{"compound": "ZnSiN2", "space_group": "P3m1", "system": "at 5 GPa", "method": "LAK", "remark": "doubtful: it includes the strain energy of another functional's geometry", "enthalpy relative to the R3m structure [meV/atom]": 10.10}
{"compound": "barium hydride iodide (BaHI)", "space_group": "P4/nmm, #129", "system": "+2.25% shear strain between [100] and [001]", "method": "LDA (VWN)", "hole mass (harmonic mean over directions) [m_e]": 0.651}
{"compound": "zinc bismuth tin oxide (ZnBi₂SnO₆)", "space_group": "R3, #146", "method": "MACE-MPA-0 (machine-learned potential)", "volume [Å³ per atom]": 14.0}
{"compound": "intermetallic WMo₂", "space_group": "P-3m1, #164", "system": "+3.6% biaxial strain in the (0001) plane, other dimensions held", "method": "r2SCAN", "lowest optical phonon at the zone centre (negative if imaginary) [cm⁻¹]": 161.8}
{"compound": "AuHgPbP2", "space_group": "Cm", "method": "PBEsol", "lattice constant a [Å]": 11.24, "lattice constant b [Å]": 3.233, "lattice constant c [Å]": 12.55, "density [g/cm³]": 10.13, "mean distance to the nearest neighbour [Å]": 2.493, "β of the conventional cell [°]": 106.6}
{"compound": "lithium palladium oxide (Li₂PdO₂)", "space_group": "C2/c, #15", "method": "PBE", "energy of formation [eV per atom]": -1.07}
{"compound": "scandium indium oxide (ScInO₃)", "space_group": "R32, #155", "system": "R32 order with 12% unlike pairs", "method": "MACE-MPA-0 (machine-learned potential)", "energy relative to the R3c order [meV/atom]": -4.793}
{"compound": "PbGeO₂", "space_group": "Cm, #8", "system": "on the lattice of SnGeO2", "method": "LDA", "mean electron mass [electron masses]": 0.35}
{"compound": "sodium lithium tantalum sulfide (NaLiTa₂S₆)", "space_group": "Cmmm, #65", "method": "MACE-MPA-0 (machine-learned potential)", "lowest optical phonon at the zone centre (negative if imaginary) [cm⁻¹]": -183.2}
{"compound": "ilmenite-type MgGeO3", "space_group": "R-3", "method": "PBE", "volume [Å³ per atom]": 10.3, "measured": "volume = 9.67 Å³/atom (diffraction)"}
{"compound": "cadmium zinc fluoride (Cd₂ZnF₆)", "space_group": "Immm, #71", "system": "at 12 GPa", "method": "PBEsol", "mean electron mass [electron masses]": 0.37}
{"compound": "GeSi₃", "space_group": "R3m, #160", "method": "MACE-MPA-0 (machine-learned potential)", "volume [Å³ per atom]": 21.1}
{"compound": "LiO4I", "system": "sheet", "method": "PBE0@PBE", "calculated smallest direct gap [eV]": 5.901}
{"compound": "strontium calcium titanium oxide (SrCaTi₂O₆)", "space_group": "Fm-3m, #225", "method": "rSCAN", "remark": "doubtful", "hole mass (harmonic mean over directions) [m_e]": 1.148}
{"compound": "Cd3ZnSe4", "space_group": "P3m1", "system": "+4.5% shear strain between [11-20] and [1-100]", "method": "HSE06@PBE", "calculated smallest direct gap [eV]": 1.268}
{"compound": "CdPtCl6", "space_group": "R-3m", "method": "rev-vdW-DF2", "energy of formation [eV per atom]": -0.78}